Calculated properties

DFT-PBEsol predicts that Mn3ReAu4Ga8 (space group Fmm2) has a volume per atom of 15.4 Å³/atom. DFT (r2SCAN) gives IrRh5Pt2Al8 (space group Fmmm) a volume per atom of 13.6 Å³/atom. AM05 gives Ag2Sb2Se5S (space group Cm) a volume per atom of 27.3 Å³/atom. r²SCAN+D3(BJ)-ATM gives Mg4ZnSn3 (space group P4/mmm) a volume per atom of 21.6 Å³/atom. DFT (r2SCAN) predicts that Cu2GeSeS2 (space group Cc) has a volume per atom of 19.3 Å³/atom. DFT-PBEsol gives Ni7Cu5 (space group Pmm2) a volume per atom of 10.7 Å³/atom. DFT-PBEsol predicts that NaIO3 (space group Pnma) has a volume per atom of 14.5 Å³/atom. Measurements on it find a volume of 14.94 Å³/atom (diffraction). DFT (r2SCAN) predicts that Pb7S2Se2Te3 (space group P-1) has a volume per atom of 30.9 Å³/atom. DFT (r2SCAN) gives MnRh6CdIn4 (space group Cmmm) a volume per atom of 16.1 Å³/atom. DFT-PBEsol gives CdMg2S3 (space group Cm) a volume per atom of 23.3 Å³/atom. DFT (r2SCAN) gives Cu2Al3 (space group C2/m) a volume per atom of 13.8 Å³/atom. vdW-DF3-opt1 gives CsSr2BiO5 (space group Immm) a volume per atom of 17.5 Å³/atom.